Simulation summary

| Compound | Space group | Case | Functional | Remark | Formation energy [eV per atom] | experimental value |
|---|---|---|---|---|---|---|
| chalcopyrite CuAlTe<sub>2</sub> | - | - | GGA-PBEsol | - | -0.29 | - |
| NbSe<sub>2</sub> | P6<sub>3</sub>/mmc | two-dimensional (2D) nanosheet, 1L nanosheet | PET-OMat-S (machine-learned potential) | doubtful: it includes the strain energy of another functional's geometry | -0.84 | - |
| GaAlO3 | Cm | - | GGA-PBEsol | - | -2.53 | - |
| W4As4IBr3 | Pm | - | DFT-LDA | doubtful: it includes the strain energy of another functional's geometry | -0.05 | - |
| TaW<sub>3</sub>Se<sub>8</sub> | Pmm2 | - | rev-vdW-DF2 | - | -0.59 | - |
| CuSc | Cmcm | - | PET-OMAD-S (machine-learned potential) | - | -0.24 | - |
| SrCaCl<sub>4</sub> | R-3m | - | GGA-PBE | - | -2.46 | - |
| GeSc<sub>2</sub>Se<sub>3</sub>S | Imm2 | - | GGA-PBE | - | -1.22 | - |
| Cu<sub>3</sub>Mg<sub>2</sub>CdP<sub>4</sub> | P-42m | - | DFT-LDA | doubtful: it includes the strain energy of another functional's geometry | -0.02 | - |
| B2 HfRu | Pm-3m | - | GGA-PBE | - | -0.80 | formation enthalpy -184 kJ/mol, or -0.951 eV per atom (by calorimetry) |
| Sc<sub>3</sub>In<sub>2</sub>Ga<sub>3</sub> | P-6m2 | - | DFT-LDA | - | -0.38 | - |
| TaNb<sub>3</sub>As<sub>4</sub>O<sub>20</sub> | Pm | - | SevenNet-0+D3(BJ) (machine-learned potential) | - | -1.91 | - |
| delafossite AgRhO2 | R-3m | - | GGA-PBE | doubtful | -0.58 | - |
| Pd<sub>2</sub>GeSi | Pmc2<sub>1</sub> | - | RPBE | - | -0.40 | - |
| BiSbSeTe2 | C2/m | - | DFT-LDA | doubtful: it includes the strain energy of another functional's geometry | -0.23 | - |
| Ni<sub>3</sub>Al<sub>4</sub> | C2/m | - | AM05 | doubtful: it includes the strain energy of another functional's geometry | -0.34 | - |
| GeBi<sub>2</sub>Te<sub>4</sub> | I-4m2 | - | DFT-LDA | - | 0.00 | GeBi2Te4 (alloy, R-3m): formation enthalpy -114 kJ/mol (quantitative DTA) |
| Cu2Sb-type MnAlGe | P4/nmm | - | MACE-MPA-0 (machine-learned potential) | - | -0.24 | - |
| Li<sub>3</sub>La<sub>3</sub>Si<sub>4</sub> | Amm2 | - | r²SCAN+D3(BJ) | doubtful: it includes the strain energy of another functional's geometry | -0.27 | - |
| NiCo<sub>2</sub>SiGe | P-6m2 | - | vdW-DF | doubtful: it includes the strain energy of another functional's geometry | -0.07 | - |
| GaAl<sub>5</sub>Sb<sub>2</sub>As<sub>4</sub> | Pmm2 | - | PET-MAD-S 1.6 (machine-learned potential) | - | -0.46 | - |
| zinc-blende AlP | F-43m | - | GGA-PBEsol | - | -0.57 | formation enthalpy -160 kJ/mol, or -0.85 eV/atom (298 K, thermochemical tables) |
| TaWS<sub>3</sub>Te | P3m1 | - | optB88-vdW | - | -0.90 | - |
| ZrGeSi4N8 | Pm | - | GGA-PBE | doubtful: it includes the strain energy of another functional's geometry | -0.87 | - |
| Pd<sub>3</sub>IrPt<sub>2</sub>Ge<sub>3</sub> | Pm | - | vdW-DF-C09 | - | -0.35 | - |
| Al<sub>5</sub>As<sub>3</sub>Sb<sub>2</sub> | Cm | - | PBEsol+D3(BJ) | - | -0.22 | - |
| Ni<sub>4</sub>SiGe<sub>3</sub> | P2<sub>1</sub>/m | - | r²SCAN | - | -0.31 | - |
| WTiMoS6 | Cm | sheet, 1 layer | optB88-vdW | doubtful: it includes the strain energy of another functional's geometry | -1.06 | - |
| Al2AsSb | P3m1 | - | GGA-PBEsol | - | -0.23 | - |
| BiSbSe2Te | R3m | sheet, 1 layer | optB88-vdW | doubtful: it includes the strain energy of another functional's geometry | -0.17 | - |
| BaPtSb | P-6m2 | - | PET-MAD-S 1.6 (machine-learned potential) | - | -1.10 | - |
| C<sub>3</sub>Si<sub>5</sub> | R3m | - | r²SCAN | doubtful: it includes the strain energy of another functional's geometry | 0.21 | - |